With PET-OMat-S (machine-learned potential), we obtain for InGaAlAs3 (Pmm2) a heat of formation of -0.33 eV atom⁻¹.
With DFT (PBEsol), we obtain for V2N (#141) a heat of formation of -1.02 eV atom⁻¹. Measurements on V2N (P-31m) find a formation enthalpy of -264.5 kJ/mol (298 K).
With DFT (PBE), we obtain for Ga3Al3N4As2 (Cm) a heat of formation of -0.44 eV atom⁻¹.
Calculations on RbCd4P3 (#166) with DFT (PBEsol) yield a heat of formation of -0.18 eV atom⁻¹.
With rSCAN, we obtain for Li2Ga (P-62m) a heat of formation of -0.24 eV atom⁻¹. Measurements on Li2Ga (Cmcm) find a formation enthalpy of -73.8 kJ/mol, or -0.255 eV per atom (by direct reaction calorimetry).
Calculations on Al2AsSb (#156) with MACE-MPA-0 (machine-learned potential) yield a heat of formation of -0.29 eV atom⁻¹.
With r2SCAN meta-GGA, we obtain for Zr5TiN6 (C2/m) (remark: doubtful: it includes the strain energy of another functional's geometry) a heat of formation of -1.95 eV atom⁻¹.
Calculations on KIO3 (#1) with PBE+D3 yield a heat of formation of -0.86 eV atom⁻¹. In the lab, it shows a formation enthalpy of -508.2 kJ/mol (298 K).
Calculations on Hf2SeTe3 (#6) with r2SCAN meta-GGA yield a heat of formation of -1.13 eV atom⁻¹.
With r2SCAN meta-GGA, we obtain for Nb3AsP2 (#43) a heat of formation of -0.99 eV atom⁻¹.
With DFT (PBE), we obtain for MgY4ScRh2 (#166) a heat of formation of -0.29 eV atom⁻¹.
With MACE-MPA-0 (machine-learned potential), we obtain for PdFe3 (#166) a heat of formation of 0.10 eV atom⁻¹.
With DFT-LDA, we obtain for Mo2S3Te (#156) (remark: doubtful: it includes the strain energy of another functional's geometry) a heat of formation of -0.85 eV atom⁻¹.
With DFT (PBE), we obtain for Ta3NbRu4 (#139) a heat of formation of -0.29 eV atom⁻¹.
Calculations on YInAlAs3 (I4mm) with PET-OMAD-S (machine-learned potential) yield a heat of formation of -0.51 eV atom⁻¹.
Calculations on CrCo3Si4 (R3) with DFT (PBEsol) yield a heat of formation of -0.57 eV atom⁻¹.
Calculations on Pb4SnSe5 (#139) with LAK (remark: doubtful: it includes the strain energy of another functional's geometry) yield a heat of formation of -0.55 eV atom⁻¹.
Calculations on Ag3Cu3Sn2 (#160) with PW91 yield a heat of formation of 0.15 eV atom⁻¹.
Calculations on CuFePt3Ni3 (P-4m2) with RPBE (remark: doubtful: it includes the strain energy of another functional's geometry) yield a heat of formation of -0.16 eV atom⁻¹.
Calculations on In3N2Sb (#156) with DFT (PBEsol) yield a heat of formation of 0.08 eV atom⁻¹.
Calculations on Cd2Zn2Se2TeS (#157) with PBE+D3(BJ) (remark: doubtful: it includes the strain energy of another functional's geometry) yield a heat of formation of -0.60 eV atom⁻¹.
Calculations on W2Re2S7Se (#6) with r2SCAN+D3(BJ) yield a heat of formation of -0.66 eV atom⁻¹.
With MACE-MPA-0 (machine-learned potential), we obtain for Hf2WTi2N5 (#44) a heat of formation of -1.44 eV atom⁻¹.
Calculations on W3HfS8 (#187) with PBE+D3(BJ) yield a heat of formation of -1.03 eV atom⁻¹.